Computed values

When GeO2 (rutile, P42/mnm) is measured, the band gap is 4.68 eV (10 K, optical absorption). When GeO2 (No. 46) is calculated with TASK, the calculated energy gap is 5.63 eV.